How well do first-principles methods describe MnAu2(CN)8·8H2O (P-1)?

Volume. Calculations give 12.04 Å³/atom with r²SCAN+rVV10. Experiment gives 12.89 Å³/atom (293 K, diffraction).